Within RPBE, α-NiS is found to have a local spin moment on Ni of 0.68 μ_B. When it is measured, the ordered moment is 1.5 μB (B8 (NiAs type), for Ni, at 0 K). nickelphosphide (Ni3P) was studied in r2SCAN-L, where its local spin moment on Ni equals 0.00 μ_B. Within vdW-DF2, Heusler Ni2MnSn is found to have a local spin moment on Ni of 0.23 μ_B and a local spin moment on Mn of 3.60 μ_B. Within optB88-vdW, Ni2VGa (Fm-3m) is found to have a local spin moment on Ni of 0.00 μ_B and a local spin moment on V of 0.00 μ_B. Within revPBE+D3, Ba3NiTa2O9 (P-3m1) is found to have a local spin moment on Ni of 1.60 μ_B. CaCu5-type LaNi5 was studied in PBE+D3, where its local spin moment on Ni equals 0.35 μ_B. NiPS3 (C2/m) was studied in r2SCAN-L, where its local spin moment on Ni equals 1.34 μ_B. Experiment gives it an ordered moment of 1.05 μB (for Ni, by neutron diffraction). Yb2Ni12P7 (P-6) was studied in RPBE, where its local spin moment on Ni equals 0.00 μ_B.